compound & space group & case & functional & remark & result & experiment \\
\hline
triclinic BiS$_5$Se & P1 & - & r2SCAN+rVV10 & - & bulk modulus 10 GPa & - \\
TbAgAl3 & I-4m2 & - & r2SCAN+rVV10 & - & share of the equilibrium shape on {001} 0.5 % & - \\
tetragonal GaHf & P4/mmm & - & r2SCAN+rVV10 & - & shear modulus 65.9 GPa; Young's modulus 168 GPa & - \\
tetragonal Ag$_2$CuSbSe$_4$ & I$\bar{4}$2m & - & r2SCAN+rVV10 & - & bulk modulus 57 GPa & - \\
orthorhombic ordered Sr$_{0.5}$Ca$_{0.5}$CO$_3$ & Pmc2$_1$ & - & r2SCAN+rVV10 & - & shear modulus 36 GPa; Young's modulus 93 GPa & - \\
orthorhombic Ca$_2$Pt$_2$Si & Fdd2 & - & r²SCAN & - & density 7.91 g/cm³; energy above competing phases -19 meV/atom; cohesive energy 5.13 eV/atom; states at Fermi level 0.35 per eV per atom & - \\
triclinic Bi$_{12}$CoO$_{28}$Ta$_3$ & P1 & - & r²SCAN & - & net magnetic moment 0.00 μB per atom & - \\
tetragonal CaCrO$_4$ & I4$_1$/amd & (100) surface & r²SCAN & - & semilocal electron affinity 5.18 eV; semilocal ionisation energy 7.91 eV & - \\
rhombohedral CN$_2$Pb & R$\bar{3}$m & - & HSE06 & - & theoretical band gap 1.79 eV & - \\
PdSbSe & P213 & - & r²SCAN & - & volume 21.7 Å³ per atom & volume = 21.02 Å³/atom (diffraction) \\
monoclinic Dy$_2$Ir$_2$Sn & C2/c & - & r²SCAN & - & formation energy -0.94 eV per atom & - \\
trigonal Lu$_2$O$_2$S & P$\bar{3}$m1 & - & r2SCAN+D4 & - & shear modulus 78 GPa; Young's modulus 196 GPa & - \\
monoclinic CaO$_4$W & P2/c & - & r²SCAN & - & electron self-trapping energy 0.51 eV; depth of the self-trapped electron's level 1.29 eV & - \\
tetragonal CuSb$_4$Y$_2$ & P$\bar{4}$m2 & - & r²SCAN & with most of the surface rearranged & mean surface energy of the equilibrium shape 0.77 J/m²; share of the equilibrium shape on its main form of face 29 %; flatness of the equilibrium shape 1.085; elongation of the equilibrium shape 1; sphericity of the equilibrium shape 0.96; formation energy of a 5 nm particle -0.638 eV per atom & - \\
orthorhombic AlO$_6$Sb$_3$ & Cmc2$_1$ & (010) surface & r²SCAN & - & surface energy 0.10 J/m² & - \\
Mn2Ni5Ge & P4/mmm & (001) surface & r²SCAN & - & surface energy 1.92 J/m² & - \\
orthorhombic MnO$_3$Te & Pnma & - & r2SCAN+U & - & volume 13.1 Å³ per atom & - \\
tetragonal Hf$_3$Sb & I$\bar{4}$ & (110) surface & RPBE & - & adsorption energy of H by RPBE -0.99 eV; adsorption energy of OH by RPBE -2.04 eV; adsorption energy of H less that of OH by RPBE 1.05 eV & - \\
skutterudite Co$_2$Ge$_3$S$_3$ & R$\bar{3}$ & - & HSE06 & - & theoretical band gap 1.19 eV & - \\
tetragonal AlFe$_5$Si$_4$ & P4/mmm & point defect Mg$_{\mathrm{i}}$ & r²SCAN & - & change of the cell's net moment with one Mg atom added 0.00 μB & - \\
orthorhombic Ag$_3$Ca$_2$ & Cmce & - & r²SCAN & - & volume 24.5 Å³ per atom & - \\
Rh4AlSi3 & R3 & - & r²SCAN & - & shear modulus 85 GPa; Young's modulus 226 GPa & - \\
tetragonal ordered HgGe$_{0.5}$Si$_{0.5}$P$_2$ & I$\bar{4}$ & - & HSE06 & - & theoretical least direct gap 1.42 eV; theoretical band gap with spin-orbit coupling 1.41 eV & - \\
triclinic MgMn$_8$O$_{30}$Si$_{10}$ & P1 & - & r2SCAN+U & - & density 3.59 g/cm³; energy above competing phases 46 meV/atom & - \\